{"compound": "orthorhombic Ba2ZnSi3", "space_group": "Fmmm", "system": "Cu-for-Zn substitution, 1 of 4 replaced", "method": "r2SCAN+SOC", "density of electronic states g(E) within roughly 0.4 eV on either side of the Fermi level [states/eV per atom]": 0.375}
{"compound": "(11-20)-oriented rhombohedral HgGe2S2 surface", "space_group": "R-3m", "system": "t_film = 7.1 Å", "method": "r2SCAN meta-GGA", "electron work function [eV]": 4.38}
{"compound": "monoclinic ordered Hf0.5Ti0.5Te2", "space_group": "P2/m", "system": "Ta-for-Hf substitution, 1 of 4 replaced", "method": "HSEsol", "density of electronic states g(E) within roughly 0.4 eV on either side of the Fermi level [states/eV per atom]": 0.345}
{"compound": "BaAl2O4", "space_group": "P21/m", "experiment": "BaAl2O4 (P63): band gap 5.8 eV (approximate)", "method": "DD-r2SCANH", "calculated VBM–CBM gap [eV]": 6.26}
{"compound": "CaLaSe2", "space_group": "P4/mmm", "method": "r2SCAN meta-GGA", "density of electronic states g(E) within roughly 0.4 eV on either side of the Fermi level [states/eV per atom]": 0.359}
{"compound": "tetragonal CaAu6Ge2", "space_group": "P4/mmm", "method": "r2SCAN meta-GGA", "a-axis lattice constant [Å]": 4.458, "c lattice constant [Å]": 8.680}
{"compound": "pseudowollastonite-type SrSiO3", "system": "Sb-for-Si substitution (site 2 of 2), 1 of 6 replaced", "method": "r2SCAN meta-GGA", "a-axis lattice constant [Å]": 12.31, "b [Å]": 7.158, "c lattice constant [Å]": 11.14, "doped-site bond distance d_avg, averaged over the 4 nearest neighbours [Å]": 1.961, "change in cell volume per atom [%]": 2.411}
{"compound": "monoclinic In6N5As", "space_group": "Cm", "system": "neutral In monovacancy (site 1 of 4), calculated in a cell of 36 atoms", "method": "HSE06 hybrid DFT", "calculated gap between the highest occupied and lowest unoccupied levels [eV]": 0.000}
{"compound": "BaMgRu2O8", "space_group": "I-4", "method": "HSE06 hybrid DFT", "calculated VBM–CBM gap [eV]": 1.30}
{"compound": "tetragonal Hf4N5", "space_group": "I4/m", "method": "r2SCAN+SOC", "density of electronic states g(E) within roughly 0.4 eV on either side of the Fermi level [states/eV per atom]": 0.179}
{"compound": "(10-10)-oriented trigonal BaMnP2Se8 surface", "space_group": "P-3", "system": "t_film = 15.8 Å", "method": "HISS", "maximum atom-resolved spin moment [μ_B]": 4.065}
{"compound": "monoclinic In3PAs2", "space_group": "P21", "system": "neutral As monovacancy (site 2 of 2), calculated in a cell of 24 atoms", "experiment": "undoped In3PAs2 (alloy, F-43m): band gap 0.7 eV (0 K, transmission edge and photoluminescence)", "method": "DD-RSH-CAM", "calculated width of the largest electronic gap close to EF [eV]": 0.374, "calculated gap between the highest occupied and lowest unoccupied levels [eV]": 0.000}
{"compound": "TiNb2Mn3", "space_group": "P4/mmm", "system": "(110) surface, 6.4 Å film", "method": "AM05", "electron work function [eV]": 4.16}
{"compound": "monoclinic ordered Hf0.5Zr0.5Cl4", "space_group": "P2", "method": "rev-vdW-DF2", "excess enthalpy over a mechanical mixture of P2/c ZrCl4 and P2/c HfCl4 [meV per atom]": -0.113}
{"compound": "HfZrMo4O16", "space_group": "C2/m", "method": "optB88-vdW", "remark": "doubtful: it includes the strain energy of another functional's geometry", "excess enthalpy over a mechanical mixture of C2/m ZrMo2O8 and C2/m HfMo2O8 [meV per atom]": 0.031}
{"compound": "hexagonal BaMgAu", "space_group": "P-6m2", "system": "K-for-Ba substitution, 1 of 8 replaced", "method": "r2SCAN meta-GGA", "density of electronic states g(E) within roughly 0.4 eV on either side of the Fermi level [states/eV per atom]": 0.688}
{"compound": "tetragonal Fe4IrCoGe2", "space_group": "P-4m2", "system": "As-for-Ge substitution, 1 of 8 replaced", "method": "GGA-PBEsol", "remark": "doubtful", "net spin magnetic moment per cell [μ_B]": 40.02}
{"compound": "CmPd3", "system": "(111) film, about 7 Å thick, with Hf for the outermost Cm", "method": "r2SCAN meta-GGA", "electron work function [eV]": 4.71}
{"compound": "rhombohedral InSe", "experiment": "formation enthalpy -118 kJ/mol (rhombohedral, 298 K)", "method": "PET-MAD-S 1.6+D3(BJ) (machine-learned potential)", "enthalpy of formation [eV/atom]": -0.67}
{"compound": "WRuCuNi", "space_group": "Pmmm", "method": "HSEsol", "calculated VBM–CBM gap [eV]": 0.00}
{"compound": "(110)-oriented tetragonal Y3PdAg2 surface", "space_group": "P4/mmm", "system": "t_film = 10.0 Å", "method": "HSEsol", "electron work function [eV]": 3.25}
{"compound": "TiTa", "space_group": "Cmmm", "system": "(100) surface, 4.6 Å film", "method": "r2SCAN meta-GGA", "electron work function [eV]": 4.46}
{"compound": "MgGaAlSe2STe", "space_group": "P1", "method": "HSE06 hybrid DFT", "ρ_calc [g/cm^3]": 3.956, "mean nearest-neighbor separation [Å]": 2.387, "a-axis lattice constant [Å]": 5.726, "b [Å]": 5.951, "c lattice constant [Å]": 6.692, "Se–neighbour distance averaged over the 3 closest atoms [Å]": 2.471}
{"compound": "orthorhombic Ta4Nb5W", "space_group": "Amm2", "method": "r2SCAN+SOC", "remark": "doubtful: it includes the strain energy of another functional's geometry", "enthalpy of formation [eV/atom]": -0.01}